U5Mo10B24 (Pmmn): calculated and measured properties

Volume
- calculated, r2SCAN: 10.5 Å³/atom
- measured: 10.43 Å³/atom (diffraction)